Calculated properties

Compound	Space group	experimental value	Theory	RPA atomic volume [Å3/atom]
Cd3AsAt3	Pmm2	-	the RPA on the volume (on PBEsol's orbitals)	37.45
In2Ga3P3S3	Pmm2	-	the RPA on the volume (on PBEsol's orbitals)	22.80
ZnGeN2	I-42d	ZnGeN2 (Pna21): volume = 11.40 Å³/atom (diffraction)	the RPA on the volume (on PBEsol's orbitals)	11.42
FrPbI3	Cmcm	-	the RPA on the volume (on PBEsol's orbitals)	45.59
CsSrSb	P4/nmm	-	the RPA on the volume (on PBEsol's orbitals)	46.66
Li5PO	Cmc2_1	-	the RPA on the volume (on PBEsol's orbitals)	11.58
elpasolite Cs2NaScBr6	Fm-3m	-	the RPA on the volume (on PBEsol's orbitals)	33.18
CsBr2F	P4/mmm	-	the RPA on the volume (on PBEsol's orbitals)	32.57
NaBiTi2O6	R3	-	the RPA on the volume (on PBEsol's orbitals)	11.79
Na2ZrS3	C2/m	-	the RPA on the volume (on PBEsol's orbitals)	20.76
ordered Na0.75Li0.25Cl	Pm-3m	-	the RPA on the volume (on PBEsol's orbitals)	20.75
Cs2SnF6	P-3m1	-	the RPA on the volume (on PBE's orbitals)	19.13
RbBr2	I4/mmm	-	the RPA on the volume (on PBEsol's orbitals)	39.38